DFT results

1. hexagonal cadmium(II) telluride, (10-10)-oriented surface, 8.1 Å thick film: DFT (PBE) E_vac − E_CBM 3.97 eV [measured: CdTe (F-43m): electron affinity = 4.28 eV]
2. WMoSe4 in Pmmn, sheet, 1 layer: r²SCAN+rVV10 E_vac − E_CBM 3.77 eV
3. cubic carbon in #227, (110)-oriented surface, hydrogen-terminated film, 8.8 Å thick: DFT (PBE) E_vac − E_CBM 1.01 eV
4. monoclinic Al2As2GaP in #8, (010)-oriented surface, 6.0 Å thick film: MS2 E_vac − E_CBM 5.00 eV
5. β-platinous iodide in #14, (010)-oriented surface, 12.8 Å thick film: r2SCAN meta-GGA E_vac − E_CBM 5.07 eV
6. galena (PbS) in Fm-3m, (001) surface, 14.8 Å film: vdW-DF-C09 E_vac − E_CBM 3.58 eV [measured: PbS (Fm-3m): electron affinity = 4.6 eV (300 K)]
7. Cu2Te4BrCl, sheet: PBE+D3 E_vac − E_CBM 4.23 eV
8. BN in F-43m, (110) surface, 6.4 Å film: DFT (PBEsol) E_vac − E_CBM 4.43 eV [measured: BN (cubic, F-43m): electron affinity = -0.3 eV]
9. orthorhombic Al3PSb2 in #36, (100)-oriented surface, 12.5 Å thick film: SCAN E_vac − E_CBM 3.93 eV
10. ε-gallium monoselenide, freestanding sheet, 3L: HSE06@PBE E_vac − E_CBM 3.72 eV [measured: GaSe (phase not stated): electron affinity = 3.35 eV]
11. monoclinic ordered In0.4Ga0.6As in #5, (100)-oriented surface, 18.5 Å thick film: DFT (PBE) E_vac − E_CBM 3.83 eV
12. chalcopyrite cadmium silicon diarsenide, (110)-oriented surface, 4.2 Å thick film: r2SCAN meta-GGA E_vac − E_CBM 4.37 eV [measured: CdSiAs2 (chalcopyrite, I-42d): electron affinity = 3.85 eV]
13. monoclinic Hf2S3Se3Zr in #8, freestanding sheet, 2L: HSE06@PBE E_vac − E_CBM 4.79 eV
14. rutile GeO2 in P42/mnm, (001) surface, 4.3 Å film: DFT (PBEsol) E_vac − E_CBM 6.34 eV
15. trigonal CuInSSe in #156, (11-20)-oriented surface, 4.0 Å thick film: DFT (PBE) E_vac − E_CBM 4.09 eV
16. zincblende aluminium nitride, (110)-oriented surface, 6.2 Å thick film: r2SCAN meta-GGA E_vac − E_CBM 3.01 eV [measured: AlN (wurtzite, P63mc): electron affinity = 1.9 eV (298 K)]
17. monoclinic ordered GaP0.25As0.25Sb0.5 in #8, (010)-oriented surface, 6.2 Å thick film: RPBE E_vac − E_CBM 4.51 eV
18. monoclinic ordered GeS0.4Te0.6 in #8, (010)-oriented surface, 6.0 Å thick film: DFT (PBEsol) E_vac − E_CBM 4.26 eV
19. silicon(IV) sulfide, (110) slab, thickness: approx. 10 Å: DFT-LDA E_vac − E_CBM 4.17 eV
20. trigonal ordered Hg0.25Mg0.75S0.5Te0.5 in #156, (11-20)-oriented surface, 10.8 Å thick film: DFT (PBEsol) E_vac − E_CBM 3.71 eV
21. thortveitite (scandium pyrosilicate) in #12, (110)-oriented surface, 5.1 Å thick film: DFT (PBE) E_vac − E_CBM 3.23 eV
22. ordered Sn0.5Ge0.5HfO3, freestanding sheet: MS2 (remark: doubtful) E_vac − E_CBM 2.81 eV
23. trigonal ordered In0.5Ga0.25Al0.25N in #156, (11-20)-oriented surface, 5.1 Å thick film: r²SCAN+D3(BJ) E_vac − E_CBM 4.48 eV
24. tetragonal lithium calcium orthosilicate in #121, (100)-oriented surface, 12.6 Å thick film: HSE06@PBE E_vac − E_CBM 2.58 eV